PET-OMat-S (machine-learned potential) gives Ge3Sn (space group C2/m) (remark: without LO-TO splitting) an ω_max(Γ) of 259 cm⁻¹.

DFT (PBE) predicts that tetragonal ordered Hf₀.₅Zr₀.₅N (space group P4/mmm) (+3% biaxial strain parallel to (001), zero out-of-plane strain) (remark: without LO-TO splitting) has an ω_max(Γ) of 482 cm⁻¹.

DFT-LDA gives TiSnS4 (space group P-3m1) (+2.4% biaxial strain in the (0001) plane) (remark: without LO-TO splitting) an ω_max(Γ) of 361 cm⁻¹.

DFT-LDA gives CsCl-type MgSc (uniaxial strain ε = +2% along [110]) (remark: without LO-TO splitting) an ω_max(Γ) of 282 cm⁻¹.

PET-MAD-S 1.6 (machine-learned potential) predicts that GaB4N3As2 (space group R3m) (remark: without LO-TO splitting) has an ω_max(Γ) of 1128 cm⁻¹.

PET-OMat-S (machine-learned potential) predicts that cubic AgCl₆K₂Sb (space group Fm3̄m) (2 GPa) (remark: without LO-TO splitting) has an ω_max(Γ) of 298 cm⁻¹.

MACE-MPA-0 (machine-learned potential) gives Mg2GaAl3O8 (space group Cm) (remark: without LO-TO splitting) an ω_max(Γ) of 780 cm⁻¹.

Tersoff (force field) predicts that rhombohedral ordered Si₀.₅Ge₀.₅ (space group R3m) (biaxial ε∥ = +1%, (0001) plane) (remark: without LO-TO splitting) has an ω_max(Γ) of 480 cm⁻¹. Experiment gives Si0.5Ge0.5 (diamond-type random alloy, Fd-3m) a highest zone-centre phonon of 490 cm⁻¹ (film, 300 K, Raman scattering).

Stillinger-Weber (force field) predicts that monoclinic ordered Cd₀.₇₅Zn₀.₂₅Se (space group Pm) (remark: without LO-TO splitting) has an ω_max(Γ) of 304 cm⁻¹.

SevenNet-0 (machine-learned potential) predicts that trigonal AlAsIn₂N₂ (space group P3m1) (remark: without LO-TO splitting) has an ω_max(Γ) of 673 cm⁻¹.

MACE-MPA-0 (machine-learned potential) predicts that orthorhombic LaO₆RbZr₂ (space group Amm2) (remark: without LO-TO splitting) has an ω_max(Γ) of 750 cm⁻¹.

PET-OMat-S (machine-learned potential) gives Sc2GaN3 (space group I4/mmm) (remark: without LO-TO splitting) an ω_max(Γ) of 639 cm⁻¹.